{"formula": "Ag2Cu3NiSn2", "sg": "Pm", "case": "-3% [010] uniaxial strain", "xc": "PBE", "a [Å]": 5.690, "length of lattice vector b [Å]": 4.308, "cell parameter along the c axis [Å]": 5.884, "D_calc [g cm⁻³]": 9.099, "average nearest-neighbor distance [Å]": 2.664, "smallest first-neighbour distance of nickel [Å]": 2.651}
{"formula": "MgZn4S5", "sg": "R3m", "case": "at 4 GPa", "xc": "LDA", "a [Å]": 3.729, "cell parameter along the c axis [Å]": 45.90, "D_calc [g cm⁻³]": 4.022, "average nearest-neighbor distance [Å]": 2.273, "smallest first-neighbour distance of magnesium [Å]": 2.335, "largest Mg–ligand distance in the first coordination shell [Å]": 2.383}
{"formula": "Au2S", "sg": "Pn-3m", "xc": "PBEsol", "a [Å]": 5.236, "D_calc [g cm⁻³]": 9.858, "average nearest-neighbor distance [Å]": 2.267, "measured": "a = 5.02 Å (Cu2O type, metastable compound), density = 11 g/cm³ (cubic, 298 K)"}
{"formula": "WMo3", "sg": "Cmmm", "xc": "r²SCAN", "a [Å]": 3.159, "length of lattice vector b [Å]": 4.474, "cell parameter along the c axis [Å]": 8.930, "D_calc [g cm⁻³]": 12.41, "average nearest-neighbor distance [Å]": 2.733}
{"formula": "WReS4", "sg": "P-6m2", "case": "external pressure of 2 GPa", "xc": "rev-vdW-DF2", "a [Å]": 3.145, "cell parameter along the c axis [Å]": 11.97, "D_calc [g cm⁻³]": 8.069, "average nearest-neighbor distance [Å]": 2.407, "smallest first-neighbour distance of rhenium [Å]": 2.403, "largest Re–ligand distance in the first coordination shell [Å]": 2.403}
{"formula": "SbBN2", "sg": "Pmmn", "xc": "rev-vdW-DF2", "a [Å]": 2.716, "length of lattice vector b [Å]": 4.743, "cell parameter along the c axis [Å]": 7.244, "D_calc [g cm⁻³]": 5.716, "average nearest-neighbor distance [Å]": 1.638, "smallest first-neighbour distance of boron [Å]": 1.470}
{"formula": "CoAs", "sg": "Pnma", "case": "biaxial ε_∥ = +1.5%, (001) plane", "xc": "PBE", "a [Å]": 5.344, "length of lattice vector b [Å]": 3.547, "cell parameter along the c axis [Å]": 5.768, "D_calc [g cm⁻³]": 8.133, "average nearest-neighbor distance [Å]": 2.317, "smallest first-neighbour distance of arsenic [Å]": 2.317, "measured": "CoAs (Pnma): a = 5.282, b = 3.488, c = 5.865 Å (powder X-ray diffraction, on the paper's own axes); unstrained CoAs (Pnma): density = 8.22 g/cm³ (300 K)"}
{"formula": "Li4Cl3Br", "sg": "Cmmm", "case": "-2% [100] uniaxial strain", "xc": "PBE", "a [Å]": 7.264, "length of lattice vector b [Å]": 10.56, "cell parameter along the c axis [Å]": 3.715, "D_calc [g cm⁻³]": 2.495, "average nearest-neighbor distance [Å]": 2.586, "smallest first-neighbour distance of chlorine [Å]": 2.550}
{"formula": "WMoSe2S2", "sg": "P3m1", "xc": "PBE+D3(BJ)", "a [Å]": 3.213, "cell parameter along the c axis [Å]": 12.41, "D_calc [g cm⁻³]": 7.511, "average nearest-neighbor distance [Å]": 2.448}
{"formula": "KLaZrNbO6", "sg": "F-43m", "case": "external pressure of 5 GPa", "xc": "PBEsol", "a [Å]": 8.055, "D_calc [g cm⁻³]": 5.822, "average nearest-neighbor distance [Å]": 2.158, "smallest first-neighbour distance of lanthanum [Å]": 2.848, "largest La–ligand distance in the first coordination shell [Å]": 2.848, "change in cell volume [%]": -2.547}
{"formula": "Sm3MnAlS7", "sg": "P6_3", "xc": "PBE", "a [Å]": 9.874, "cell parameter along the c axis [Å]": 6.149, "measured": "a = 9.791, c = 6.1 Å"}
{"formula": "tau-Ta2Co21B6", "xc": "PBE", "a [Å]": 10.49}
{"formula": "Ga3Al3As2Sb4", "sg": "Cm", "xc": "r²SCAN", "a [Å]": 21.93, "length of lattice vector b [Å]": 4.228, "cell parameter along the c axis [Å]": 6.968, "D_calc [g cm⁻³]": 4.767, "average nearest-neighbor distance [Å]": 2.531, "conventional unit cell angle β [degrees]": 90.02}
{"formula": "Ba2ZrTiO6", "sg": "Fm-3m", "case": "external pressure of 5 GPa", "xc": "PBE", "a [Å]": 8.179, "D_calc [g cm⁻³]": 6.189, "average nearest-neighbor distance [Å]": 2.179, "smallest first-neighbour distance of titanium [Å]": 1.987, "largest Ti–ligand distance in the first coordination shell [Å]": 1.987, "change in cell volume [%]": -2.957}
{"formula": "Rb2Te", "sg": "P6_3/mmc", "case": "external pressure of 6 GPa", "xc": "LDA", "a [Å]": 5.585, "cell parameter along the c axis [Å]": 6.889, "D_calc [g cm⁻³]": 5.328, "average nearest-neighbor distance [Å]": 3.298, "smallest first-neighbour distance of tellurium [Å]": 3.224, "largest Te–ligand distance in the first coordination shell [Å]": 3.656, "measured": "Rb2Te (phase not stated) at ambient pressure: density = 3.62 g/cm³ (pycnometric)"}
{"formula": "V2CSi", "sg": "R-3m", "case": "biaxial ε_∥ = +2.25%, (0001) plane", "xc": "PBEsol", "a [Å]": 2.936, "cell parameter along the c axis [Å]": 18.68, "D_calc [g cm⁻³]": 5.072, "average nearest-neighbor distance [Å]": 2.170, "smallest first-neighbour distance of silicon [Å]": 2.646, "largest Si–ligand distance in the first coordination shell [Å]": 2.936}
{"formula": "Ga3AlPAs3", "sg": "Cm", "case": "biaxial ε_∥ = +2.4%, (010) plane", "xc": "r²SCAN", "a [Å]": 13.48, "length of lattice vector b [Å]": 3.928, "cell parameter along the c axis [Å]": 7.039, "D_calc [g cm⁻³]": 4.451, "average nearest-neighbor distance [Å]": 2.436, "smallest first-neighbour distance of arsenic [Å]": 2.453}
{"formula": "WMoO6", "sg": "P2_1", "case": "+3% [100] uniaxial strain", "xc": "PBEsol", "a [Å]": 4.017, "length of lattice vector b [Å]": 7.515, "cell parameter along the c axis [Å]": 7.364, "D_calc [g cm⁻³]": 5.614, "average nearest-neighbor distance [Å]": 1.789, "smallest first-neighbour distance of oxygen [Å]": 1.723}
{"formula": "Bi2SbAsSe3Te3", "case": "atomically thin sheet", "xc": "PBEsol", "a [Å]": 4.105, "length of lattice vector b [Å]": 7.133, "average nearest-neighbor distance [Å]": 2.816, "out-of-plane distance between the outermost atoms [Å]": 7.297, "smallest first-neighbour distance of bismuth [Å]": 2.829, "largest Bi–ligand distance in the first coordination shell [Å]": 3.236}
{"formula": "WMo3S4Se4", "sg": "Pm", "case": "biaxial ε_∥ = -2%, (001) plane", "xc": "PBE+D3(BJ)", "a [Å]": 5.446, "length of lattice vector b [Å]": 3.148, "cell parameter along the c axis [Å]": 12.60, "D_calc [g cm⁻³]": 7.040, "average nearest-neighbor distance [Å]": 2.430, "smallest first-neighbour distance of selenium [Å]": 2.511}
{"formula": "SiC", "sg": "Pmma", "xc": "r²SCAN", "a [Å]": 2.601, "length of lattice vector b [Å]": 3.421, "cell parameter along the c axis [Å]": 4.777, "D_calc [g cm⁻³]": 3.133, "average nearest-neighbor distance [Å]": 1.761, "smallest first-neighbour distance of carbon [Å]": 1.569, "measured": "SiC (α, P63mc): density = 3.2 g/cm³ (ceramic, sintered)"}
{"formula": "SnPt2S6", "sg": "P-31m", "case": "biaxial ε_∥ = -1%, (0001) plane", "xc": "PBE+D3(BJ)", "a [Å]": 6.143, "cell parameter along the c axis [Å]": 5.526, "D_calc [g cm⁻³]": 6.448, "average nearest-neighbor distance [Å]": 2.408, "smallest first-neighbour distance of tin [Å]": 2.547, "largest Sn–ligand distance in the first coordination shell [Å]": 2.547}
{"formula": "GaAl2N3", "sg": "Immm", "case": "biaxial ε_∥ = -1%, (001) plane", "xc": "PBE", "a [Å]": 2.899, "length of lattice vector b [Å]": 4.098, "cell parameter along the c axis [Å]": 8.821, "D_calc [g cm⁻³]": 5.252, "average nearest-neighbor distance [Å]": 2.031, "smallest first-neighbour distance of gallium [Å]": 2.049}
{"formula": "Hf2S", "sg": "P6_3/mmc", "case": "biaxial ε_∥ = +1%, (11-20) plane", "xc": "PBE", "a [Å]": 3.406, "cell parameter along the c axis [Å]": 11.93, "D_calc [g cm⁻³]": 10.89, "average nearest-neighbor distance [Å]": 2.646, "smallest first-neighbour distance of hafnium [Å]": 2.646, "largest Hf–ligand distance in the first coordination shell [Å]": 2.654, "measured": "unstrained Hf2S (P63/mmc): a = 3.37, c = 11.79 Å (X-ray diffraction), density = 11 g/cm³ (x-ray)"}
{"formula": "Zr3Si3N8", "sg": "R3", "case": "biaxial ε_∥ = -3%, (0001) plane", "xc": "PBEsol", "a [Å]": 8.910, "cell parameter along the c axis [Å]": 6.818, "D_calc [g cm⁻³]": 4.994, "average nearest-neighbor distance [Å]": 1.801, "smallest first-neighbour distance of zirconium [Å]": 1.979, "largest Zr–ligand distance in the first coordination shell [Å]": 2.253}
{"formula": "Cu2BiSbS4", "sg": "P2_1/m", "xc": "PBE", "a [Å]": 6.209, "length of lattice vector b [Å]": 3.896, "cell parameter along the c axis [Å]": 14.49, "D_calc [g cm⁻³]": 5.552, "average nearest-neighbor distance [Å]": 2.371, "conventional unit cell angle β [degrees]": 90.19}
{"formula": "CrB-type HfAl", "sg": "Cmcm", "case": "at 20 GPa", "xc": "r²SCAN", "a [Å]": 3.089, "length of lattice vector b [Å]": 10.40, "cell parameter along the c axis [Å]": 4.112, "D_calc [g cm⁻³]": 10.33, "average nearest-neighbor distance [Å]": 2.630, "smallest first-neighbour distance of hafnium [Å]": 2.749, "measured": "HfAl (Bf type, Cmcm) at ambient pressure: density = 9.07 g/cm³ (powder, X-ray density from cell); HfAl (Cmcm): a = 3.253, b = 10.831, c = 4.282 Å (quoted from Edshammar, on the paper's own axes)"}
{"formula": "TaNbC2", "sg": "P-6", "case": "+1.5% uniaxial strain along [0001]", "xc": "PBE", "a [Å]": 5.268, "cell parameter along the c axis [Å]": 6.112, "D_calc [g cm⁻³]": 10.10, "average nearest-neighbor distance [Å]": 2.172, "smallest first-neighbour distance of tantalum [Å]": 2.150, "largest Ta–ligand distance in the first coordination shell [Å]": 2.210}
{"formula": "Co4InFeO7", "sg": "P6_3/mmc", "xc": "PBE+U", "a [Å]": 3.350, "cell parameter along the c axis [Å]": 32.99}
{"formula": "cubic perovskite RbPbCl3", "sg": "Pm-3m", "xc": "r²SCAN", "a [Å]": 5.648, "D_calc [g cm⁻³]": 3.678, "average nearest-neighbor distance [Å]": 3.058, "smallest first-neighbour distance of chlorine [Å]": 2.824, "largest Cl–ligand distance in the first coordination shell [Å]": 2.824}
{"formula": "Fe10Bi4As", "sg": "R-3m", "xc": "PBE", "a [Å]": 3.732, "cell parameter along the c axis [Å]": 67.53}
{"formula": "SiGeO4", "sg": "I4_1md", "case": "+2% [001] uniaxial strain", "xc": "PBEsol", "a [Å]": 6.059, "cell parameter along the c axis [Å]": 5.679, "D_calc [g cm⁻³]": 5.248, "average nearest-neighbor distance [Å]": 1.802, "smallest first-neighbour distance of germanium [Å]": 1.868, "largest Ge–ligand distance in the first coordination shell [Å]": 1.899}